Calculated properties

Compound; Symmetry; Case; Functional; Remark; Result; measured
LuGaNb2O8; Cm, no. 8; -; r2SCAN+D3(BJ)-ATM; doubtful: it includes the strain energy of another functional's geometry; formation energy from the elements -2.9 eV per atom; -
PdPt5; C2/m, no. 12; -; PET-OMat-S (machine-learned potential); -; formation energy from the elements 0.0 eV per atom; -
NiTe; R-3m, no. 166; -; rVV10; without LO-TO splitting; maximum zone-center phonon frequency (no LO-TO splitting) 228 cm^-1; -
LaLuAg2O2; Imma, no. 74; -; MACE-MPA-0 (machine-learned potential); -; maximum phonon frequency at Γ (simulation cell) 536.0 cm^-1; -
Sc2NiAl; P4/mmm; -; MACE-MPA-0 (machine-learned potential); -; min. optical phonon freq. at Γ (imag. as negative) 99.91 cm^-1; -
CaCdZn2S4; Amm2; +1.5% uniaxial strain along [100], other dimensions held; DFT-PBEsol; -; "strain energy per atom 1.485 meV atom⁻¹; uniaxial stress (tension positive) 1.367 GPa"; -
ThOHCl; R-3m, no. 166; -; RS-DDH; -; theoretical VBM–CBM gap 5.9 eV; -
Zr5Zn; P-62m; +1.5% shear strain between [1-100] and [11-20]; DFT-PBEsol; -; min. optical phonon freq. at Γ (imag. as negative) 66.55 cm^-1; -
Ni2VSi3; P-4m2, no. 115; -; r2SCAN+rVV10; -; theoretical VBM–CBM gap 0.0 eV; -
YTi2Ru3; P4/mmm; -; mBEEF; -; formation energy from the elements -0.7 eV per atom; -
VSi; P213, no. 198; -; TPSS; -; density of states within about 0.2 eV of the Fermi energy 0.487 states/eV per atom; -
Sb2O5; Fdd2, no. 43; -; DFT-PBEsol; -; static dielectric constant ε0 10; Sb2O5 (phase not stated): static permittivity 20 (anodic passive film on the metal)
MgRh5; P-62m, no. 189; -; vdW-DF3-opt1; -; density of states within about 0.2 eV of the Fermi energy 1.231 states/eV per atom; -
Cd5ZnSSe5; R3, no. 146; (0001) plane strained biaxially by -0.5%; PET-OMAD-S (machine-learned potential); -; min. optical phonon freq. at Γ (imag. as negative) 35.17 cm^-1; -
CsK2Cu3As2; R-3m, no. 166; under 2 GPa pressure; DFT-r2SCAN; doubtful; "average electronic part of the relative permittivity 7.501; long-wavelength index of refraction (isotropic average) 2.739"; -
Hf2InO; R3m, no. 160; -; DFT-HSE06; -; theoretical VBM–CBM gap 0.0 eV; -
Si2CGe; P3m1, no. 156; -; DFT-PBEsol; -; theoretical VBM–CBM gap 0.0 eV; -
full-Heusler ScPd2Sn; -; [001] axis strained uniaxially by +3%; DFT-r2SCAN; -; resistivity ρ at 300 K 49 μΩ·cm; unstrained ScPd2Sn (Fm-3m): resistivity 86.38 μΩ cm (polycrystal, 300 K, ac van der Pauw four-probe)
CaPdAlSi2; I-4m2, no. 119; (100) plane strained biaxially by +3.6%; MS0; -; average volume per atom 18 A^3/atom; -
YCo2Si2; I4/mmm, no. 139; lattice fixed to that of YAu2Si2; WC; -; net spin moment 0.2 μB per atom; -
Mg2HgZn5Se8; P3m1, no. 156; -; DFT-PBEsol; without LO-TO splitting; maximum zone-center phonon frequency (no LO-TO splitting) 331 cm^-1; -
Mg3ZnAl3Ge2; P-62m, no. 189; -; revTPSS; -; density of states within about 0.2 eV of the Fermi energy 0.264 states/eV per atom; -
LuScB2O6; R-3, no. 148; [0001] axis strained uniaxially by +0.5%; DFT-HSE06; without LO-TO splitting; maximum zone-center phonon frequency (no LO-TO splitting) 1266 cm^-1; -
Cd2ZnSe3; I-4m2, no. 119; under 6 GPa pressure; DFT-PBEsol; -; average volume per atom 24 A^3/atom; -